Task: estimate the r2SCAN meta-GGA result for Hf2CoAl8 (P4/mmm).
Answer: ρ 5.92 g cm⁻³, decomposition energy (negative if stable) 6 meV per atom, crystal binding energy relative to isolated atoms 4.63 eV atom⁻¹ and N(EF) 0.29 per eV per atom

Task: estimate the r2SCAN meta-GGA result for the rhombohedral Ba3W2O9 (10-14) surface (R-3c).
Answer: surface energy 0.61 J/m²

Task: estimate the r2SCAN meta-GGA result for the cotunnite-type barium chloride (111) surface.
Answer: surface energy 0.31 J/m²

Task: estimate the HSE06 hybrid DFT result for hexagonal Ga4Se3S (P6_3mc) (carriers: electrons).
Answer: HSE06 conduction-band effective mass in the light-mass direction 0.39 m_0, largest principal electron effective mass (HSE06) 0.50 m_0, assured m*_DOS,e (HSE06) 0.25 m_0, Nv*K* (electrons, HSE06) 5, assured electron Fermi-surface complexity factor Nv*K* at the HSE06 level 1.1 and min[E_CB2(k) − E_CB1(k)] for k near the CBM (HSE06) 0.00 eV

Task: estimate the r2SCAN with the coupling to phonons result for orthorhombic Nb4SiC2 (Cmcm).
Answer: electronic heat capacity coefficient calculated with r2SCAN, after any correction for spin-orbit interaction 8.33 mJ/(mol K²)

In experiments on CuAlTe2 (I-42d), the linear thermal expansion coefficient is 9.13 10⁻⁶/K (chalcopyrite, powder, 298 K, average over directions, (2a+c)/3, X-ray diffraction).
Q: What does DFT (PBEsol) give for tetragonal CuAlTe2 (copper aluminum telluride) (I-42d)?
A: The direction-averaged CLTE (PBEsol, full QHA, T = 300 K) is 8.0 ppm/°C and the degree of cancellation of the positive part of the thermal expansion by negative-γ phonon modes at 300 K with the PBEsol functional is 20 %.

Task: estimate the r2SCAN meta-GGA result for tetragonal MgHfN2 (I4_1/amd) (temperature: 750).
Answer: lattice thermal conductivity along the most conductive direction at 750 K (BTE, r2SCAN) 5.45 W/mK, isotopically pure average lattice thermal conductivity at 750 K (r2SCAN, BTE) 5.32 W/mK, four-phonon contribution to the total scattering rate of heat-carrying phonons at 750 K (BTE, r2SCAN) 22.78 %, phonon mean free path at 50% cumulative lattice thermal conductivity at 750 K (BTE, r2SCAN) 58.7 nm, κL along a at 750 K (BTE, r2SCAN) 5.45 W/mK and lattice thermal conductivity along the b axis at 750 K (BTE, r2SCAN) 5.45 W/mK

Task: estimate the Boltzmann equation in r2SCAN+U, with Sb's mass set to 209 result for orthorhombic Fe2Al2Sb2O9 (Pbam) (temperature: 300, mass of: Sb, mass: 209.0) (remark: without scattering by spins).
Answer: average lattice thermal conductivity at 300 K (BTE, r2SCAN+U) with the atomic mass of one element changed 9.31 W/mK, κL along the highest-κL direction with one element's mass modified (BTE, r²SCAN+U, 300 K) 11.22 W/mK, κ_lat along the lowest-conductivity axis (T = 300 K, BTE, r²SCAN+U, mass of one atomic species changed) 8.03 W/mK, ratio of highest to lowest directional lattice thermal conductivity at 300 K from the Boltzmann transport equation with r2SCAN+U and a modified atomic mass for one element 1.40, average κL without isotope scattering at 300 K (r2SCAN+U BTE, one element's mass changed) 9.39 W/mK and a-axis lattice thermal conductivity at 300 K (BTE, r2SCAN+U, atomic mass of one element modified) 8.03 W/mK

Q: What does r2SCAN meta-GGA give for triclinic Ga3AlO6 (P-1) (temperature: 300, grain: 3)?
A: The κL,c(300 K) from DFT (r2SCAN) + phonon BTE is 16.82 W/mK.

Q: What does HSE06 hybrid DFT give for orthorhombic BaGe2O5 (barium digermanate) (Cmce)?
A: The computed Eg (direct) is 3.98 eV.

Task: estimate the DFT (PBEsol) result for orthorhombic Ti3Sn (Cmcm).
Answer: net magnetic moment μ 0.00 μB per atom

Task: estimate the r2SCAN meta-GGA result for the rhombohedral La4SiO2 (0001) surface (R-3m).
Answer: surface energy 0.74 J/m²

Task: estimate the r2SCAN meta-GGA result for monoclinic Ti8CN2 (C2/m).
Answer: G-modulus 96 GPa and Young's modulus of elasticity 242 GPa

Q: What does r2SCAN meta-GGA give for Zr6C3O2 (C2/m)?
A: The computed bandgap energy is 0.00 eV.

Task: estimate the r2SCAN meta-GGA result for trigonal KBa2Nb3O9 (P-3m1).
Answer: electrical resistivity due to phonon scattering at 300 K in the direction of highest conductivity (r²SCAN plus any spin-orbit coupling correction) 14.06 micro-ohm cm

As measured, ScNbO4 (P2/c) has a band gap of 4.8 eV (monoclinic wolframite-type, powder, UV-vis diffuse reflectance).
Task: estimate the HSE06 hybrid DFT result for monoclinic wolframite scandium niobate.
Answer: computed Eg (direct) 5.22 eV, computed band gap including spin-orbit coupling 5.20 eV, ρ 4.83 g cm⁻³ and decomposition energy (negative if stable) -51 meV per atom